CrGaS2Cl2 (Pmm2) was studied in rev-vdW-DF2, where its highest spin magnetic moment among all atomic sites equals 2.838 Bohr magnetons. Within r²SCAN, Sr2NiBi2O6 (Cmce) is found to have a highest spin magnetic moment among all atomic sites of 1.450 Bohr magnetons. Li2WNi3O8 (P63mc) was studied in PBE+U, where its highest spin magnetic moment among all atomic sites equals 1.510 Bohr magnetons. BaEuHg2S4 (Pmc21) was studied in PBE+U, where its highest spin magnetic moment among all atomic sites equals 6.740 Bohr magnetons. Within RPBE, NiAs2O6 (P-31m) is found to have a highest spin magnetic moment among all atomic sites of 1.638 Bohr magnetons. In experiments on it, the ordered moment is 2.11 μB (for Ni). NiMn$_{3}$O$_{7}$ (R$\bar{3}$, #148) was studied in PBE+U, where its highest spin magnetic moment among all atomic sites equals 3.160 Bohr magnetons. Within r²SCAN, CuMnVO$_{4}$ (Cmcm, #63) is found to have a highest spin magnetic moment among all atomic sites of 4.490 Bohr magnetons. thortveitite-type Mn$_{2}$P$_{2}$O$_{7}$ (C2/m, #12) ((100)-plane biaxial strain: +1%) was studied in GGA-PBE, where its highest spin magnetic moment among all atomic sites equals 4.513 Bohr magnetons. Within GGA-PBE, CdMnSe$_{2}$ (P3m1, #156) (lattice parameters set to CdZnSe$_{2}$ values) is found to have a highest spin magnetic moment among all atomic sites of 4.277 Bohr magnetons. MnGeS2 (C2/m) (on the lattice of MnSnS2) was studied in LDA, where its highest spin magnetic moment among all atomic sites equals 4.460 Bohr magnetons. CrNiFe$_{4}$O$_{8}$ (Imm2, #44) was studied in r²SCAN, where its highest spin magnetic moment among all atomic sites equals 4.070 Bohr magnetons. Within GGA-PBE, LiFeS$_{2}$O$_{8}$ (C2/m, #12) ((100)-plane biaxial strain: +1.5%) is found to have a highest spin magnetic moment among all atomic sites of 4.013 Bohr magnetons. In experiments on unstrained LiFeS2O8 (P21/c), the ordered moment is 4.33 μB (for Fe, 1.85 K, neutron powder diffraction). A sheet of V2SSe3 (on the lattice of W2SSe3) was studied in GGA-PBE, where its highest spin magnetic moment among all atomic sites equals 0.861 Bohr magnetons. Within RPBE, NiO (Fm$\bar{3}$m, #225) (lattice parameters set to MnO values) is found to have a highest spin magnetic moment among all atomic sites of 1.622 Bohr magnetons. Experimentally, unstrained NiO (Fm-3m) has an ordered moment of 1.81 μB (single crystal, for Ni, form factor extrapolated to Q = 0, neutron diffraction). Within HSE, a 2D slab of VSe$_{2}$ (+1% equibiaxial in-plane strain) is found to have a highest spin magnetic moment among all atomic sites of 1.335 Bohr magnetons. Within PBE+U, LiFeP2O7 (P21) is found to have a highest spin magnetic moment among all atomic sites of 4.370 Bohr magnetons. When LiFeP2O7 (P21) is measured, the ordered moment is 4.6 μB (for Fe, at 1.5 K). Within LDA, LiNbO3-type MnSnO$_{3}$ (remark: not the ground state) is found to have a highest spin magnetic moment among all atomic sites of 3.949 Bohr magnetons. cubic perovskite RbFeF$_{3}$ was studied in RPBE (remark: not the ground state), where its highest spin magnetic moment among all atomic sites equals 3.574 Bohr magnetons. In experiments on RbFeF3 (Pm-3m), the ordered moment is 4.3 μB (perovskite, for Fe, neutron diffraction). A sheet of MoCl3 (+3.6% biaxial strain in its plane) was studied in GGA-PBE, where its highest spin magnetic moment among all atomic sites equals 0.000 Bohr magnetons. rhombohedral FeF$_{3}$ (R$\bar{3}$c, #167) ((0001)-plane biaxial strain: -1.5%) was studied in r²SCAN, where its highest spin magnetic moment among all atomic sites equals 4.200 Bohr magnetons. As measured, unstrained FeF3 (rhombohedral, R-3c) has an ordered moment of 4.45 μB (for Fe, neutron diffraction). MnP-type FeAs ((010)-plane biaxial strain: +1.2%) was studied in LDA (remark: doubtful: the smearing may have much effect on the result), where its highest spin magnetic moment among all atomic sites equals 0.925 Bohr magnetons. Experiment gives unstrained FeAs (MnP type, Pnma) an ordered moment of 0.5 μB (for Fe, double-helical spin order). Sb$_{2}$FeGaO$_{6}$ (R3, #146) (-4.5% biaxial strain in (0001), no Poisson relaxation) was studied in GGA-PBE, where its highest spin magnetic moment among all atomic sites equals 3.912 Bohr magnetons, its elastic strain energy equals 44.74 meV atom⁻¹ and its average in-plane stress (tensile positive) equals -12.94 GPa. Within r²SCAN, In2NiF4 (I4/mmm) (remark: not the ground state) is found to have a highest spin magnetic moment among all atomic sites of 1.718 Bohr magnetons. GdZnAs (P2$_{1}$/m, #11) was studied in PBE+U, where its highest spin magnetic moment among all atomic sites equals 6.970 Bohr magnetons.